Band gap: calculated and measured

monoclinic AgAsS2: calculated: r2SCAN+rVV10 1.54 eV; TASK 2.24 eV; G₀W₀@r2SCAN 2.28 eV; r2SCAN 1.82 eV; HSE06 2.29 eV | lab: 1.95 eV (powder, diffuse reflectance absorption edge)
CuGaO2 (Pna21): calculated: r2SCAN+rVV10 0.44 eV; PBEsol 0.17 eV; LDA 0.16 eV; BLYP 0.25 eV; HSE06 1.42 eV; r2SCANh 1.09 eV; r2SCAN+D3(BJ) 0.23 eV; mBJ 0.40 eV | lab: 1.47 eV (optical gap, at an unstated temperature, by diffuse reflectance, on a powder)
BaHgSe2 (Pmc21): calculated: an optimally tuned hybrid with spin-orbit coupling 1.83 eV; PBE0 2.21 eV; SCAN 1.13 eV; r2SCAN 1.19 eV; HSE06 1.59 eV; PBEsol 0.83 eV; LDA 0.81 eV; revPBE+D3 0.95 eV | lab: 1.56 eV (optical diffuse reflectance spectroscopy)
Ta3VS6 (P6322): calculated: r2SCAN+rVV10 0.00 eV; r2SCAN 0.00 eV; HSE06 0.00 eV | lab: 0 eV (metallic, no gap)
antifluorite Cu2Se (Fm-3m): calculated: PBEsol+D3(BJ) 0.00 eV; optB86b-vdW 0.00 eV; PBE+D4 0.00 eV; HSE06 0.00 eV | lab: 1.2 eV (fluorite, 300 K, direct, uncertain); 1.4 eV (cubic, indirect); 1.25 eV (α)
CeNbO4 (C2/c): calculated: PBEsol 0.00 eV; r2SCAN 0.58 eV; PBEsol+SOC 0.00 eV; r2SCAN+U 1.30 eV; HSE06 2.84 eV | lab: 3.25 eV (optical gap, from a fit with excitons, not a Tauc plot, at room temperature, by diffuse reflectance, on a powder)
Mn3Ir (Pm-3m): calculated: PBEsol 0.00 eV; r2SCAN 0.00 eV; HSE06 0.00 eV; PBEsol+DMFT 0.00 eV; BEEF-vdW 0.00 eV; rSCAN 0.00 eV; GAM 0.00 eV; LDA 0.00 eV | lab: 0 eV (L12 (AuCu3 type), metallic, no gap)
CrTa3S6 (P6322): calculated: HSE06 0.00 eV; r2SCAN+rVV10 0.00 eV; r2SCAN 0.00 eV | lab: 0 eV (metallic, no gap)